## Zn5S4Se (space group I-4m2, No. 119)
PBEsol results
lattice parameter a: 3.829 angstrom
lattice constant c: 27.06 angstrom
calculated density: 4.471 g/cm^3
average nearest-neighbour interatomic distance: 2.336 angstrom

## Ga4C3 (space group R-3m)
PBE results
formation energy per atom: 0.50 eV/atom

## Sn2CuAg5 (space group Pmm2, No. 25), applied [010]–[100] shear of +6.75%
MACE-MPA-0 (machine-learned potential) results
strain energy: 4.525 meV atom⁻¹
shear stress τ: 1.143 GPa

## NbFeBa2O6 (space group P4/mmm, No. 123), ordering with P4/mmm symmetry, 67% of pairs unlike
r2SCAN results
remark: doubtful: it includes the strain energy of another functional's geometry
energy relative to the P4/mmm ordering with 33% unlike pairs: -10.64 meV atom⁻¹

## half-Heusler BiNiSc (space group F-43m, No. 216)
PBEsol results
modulus of rigidity (Hill average): 59.80 GPa
VRH Young's modulus: 149.8 GPa
elastic modulus C11: 188.1 GPa
elastic modulus C12: 57.12 GPa
elastic modulus C44: 56.28 GPa

## SnZnCu2S4 (space group I-4, No. 82), +0.8% (001) biaxial strain
MACE-MPA-0 (machine-learned potential) results
strain energy: 0.504 meV atom⁻¹
direction-averaged in-plane stress σip (positive for tension): 0.490 GPa

## YAlGa (space group Cmcm)
vdW-DF-C09 results
electronic DOS in a window of about ±0.2 eV centered on the Fermi energy: 0.472 states/eV per atom

## NiCrSe2 (space group P-3m1, No. 164), at 5 GPa
r2SCAN results
electronic DOS in a window of about ±0.2 eV centered on the Fermi energy: 0.316 states/eV per atom
average vF: 3.513 10⁵ m/s
spin polarization near EF: 99.08 %
largest local spin magnetic moment μ_spin: 3.101 μB

## Ge7SiC8 (space group P3m1, No. 156), -0.8% (0001) biaxial strain
GFN1-xTB (tight binding) results
calculated E_gap: 0.00 eV

## AlGaIn2O6 (space group R3, No. 146)
PBEsol results
bulk modulus B0: 195 GPa

## HfS2, sheet
PBEsol results
ionization energy: 6.23 eV

## alpha-SnO (space group P4/nmm, No. 129)
LDA results
calculated E_gap: 0.19 eV
measured: band gap = 0.7 eV